C16H22Fe3N2O20P4 (P-1): theory against experiment

Volume. Calculations give 9.72 Å³/atom with r²SCAN+rVV10. Experiment gives 10.16 Å³/atom (295 K, diffraction).